Simulation summary

When the (11$\bar{2}$0) surface of NaAcPo$_{2}$ (R$\bar{3}$m) (9.6 Å film) is calculated with GGA-PBEsol, the calculated minimum direct energy gap is 1.331 eV.

We ran vdW-DF2 on the (100) surface of MgZn$_{2}$S$_{2}$Se (Imm2) (11.7 Å film) and found that its calculated minimum direct energy gap is 2.453 eV.

We ran BLYP on SrSn$_{2}$Te$_{3}$ (Immm) and found that its calculated minimum direct energy gap is 0.875 eV.

We ran HISS+SOC on ordered Mg$_{0.4}$Zn$_{0.6}$Se$_{0.4}$Te$_{0.6}$ (R3m) and found that its calculated minimum direct energy gap is 1.617 eV and its hole effective mass m$_{h}$* harmonically averaged over directions is 0.302 m_e.

When the (100) surface of Ba$_{2}$CaS$_{3}$ (Immm) (6.4 Å film) is calculated with TASK, the calculated minimum direct energy gap is 2.687 eV.

When a 2D slab of berndtite (stannic sulfide) (P$\bar{3}$m1) (3 layers) is calculated with HSE06@PBE, the calculated minimum direct energy gap is 2.610 eV. When bulk SnS2 (CdI2 type, P-3m1) is measured, the smallest direct gap is 2.88 eV (single crystal, forbidden direct transitions, optical absorption).

We ran HSE on the (110) surface of In$_{2}$GaAs$_{3}$ (C222$_{1}$) (11.3 Å film) and found that its calculated minimum direct energy gap is 1.504 eV.

We ran r²SCAN on a thin (11$\bar{2}$0)-oriented layer of MgHfAs$_{2}$ (about 8 Å thick (on the ordered crystal's own axes)) and found that its calculated minimum direct energy gap is 0.277 eV.

When the (001) surface of Ge4Si (I41/amd) (14.0 Å film, hydrogen-capped) is calculated with r²SCAN, the calculated minimum direct energy gap is 1.144 eV. In the lab, Si0.2Ge0.8 (hexagonal (lonsdaleite, 2H) random alloy, P63/mmc) shows a band gap of 0.57 eV (nanostructure, 4 K, photoluminescence).

We ran HSE12 on the (11$\bar{2}$0) surface of CaAlSiH (P3m1) (10.3 Å film) and found that its calculated minimum direct energy gap is 1.583 eV.

We ran HSE12 on MgCu2SiSSe3 (Cm) and found that its calculated minimum direct energy gap is 2.615 eV.

We ran HSE on the (100) surface of BeHg3Te4 (I-42m) (6.3 Å film) and found that its calculated minimum direct energy gap is 1.736 eV.

We ran HSE on the (100) surface of Ag$_{3}$BrI$_{2}$ (Imm2) (11.3 Å film) and found that its calculated minimum direct energy gap is 2.661 eV.

When the (100) surface of Ba$_{2}$InO$_{3}$Br (P4/nmm) (10.6 Å film) is calculated with r²SCAN, the calculated minimum direct energy gap is 2.145 eV.

When the (010) surface of ScBi2S4Cl (C2/m) (7.8 Å film) is calculated with HISS, the calculated minimum direct energy gap is 2.988 eV.

When Tl$_{2}$HgSe$_{2}$ (Pbam) is calculated with r²SCAN, the calculated minimum direct energy gap is 1.320 eV.